Simulation summary

At the PBEsol+D3(BJ) level, ordered GaTe₀.₂₅Se₀.₂₅S₀.₅ [No. 156] shows a Hill-averaged shear modulus G_H of 25.90 GPa, a modulus of elasticity (Hill average) of 63.98 GPa, a largest normal-mode wavenumber at the simulation cell's Brillouin-zone center of 338.7 cm⁻¹ and a Voigt-Reuss-Hill Poisson ratio ν_VRH of 0.235.
At the SevenNet-l3i5+D3(BJ) (machine-learned potential) level, Bi₂S₃ [No. 12] shows a Hill-averaged shear modulus G_H of 18.95 GPa and a modulus of elasticity (Hill average) of 48.52 GPa. Experiment gives Bi2S3 (Pnma) a Young's modulus of 41.5 GPa.
According to SevenNet-0 (machine-learned potential), TiNb₂C₃ [No. 71] has a Hill-averaged shear modulus G_H of 131.3 GPa, a modulus of elasticity (Hill average) of 341.4 GPa, a largest normal-mode wavenumber at the simulation cell's Brillouin-zone center of 579.8 cm⁻¹, an energy of mixing ΔE_mix (reference states: TiC and NbC, both in space group Fm3̄m) of -26.48 meV atom⁻¹, a Voigt-Reuss-Hill Poisson ratio ν_VRH of 0.300 and an aggregate compressional wave velocity V_P of 8.242 km s⁻¹.
According to SevenNet-0 (machine-learned potential), AuCuSn₂ [No. 156] has a Hill-averaged shear modulus G_H of 14.08 GPa, a modulus of elasticity (Hill average) of 39.75 GPa, a C11 of 89.09 GPa, a C12 of 71.47 GPa, a C13 of 62.33 GPa and a C33 of 102.8 GPa.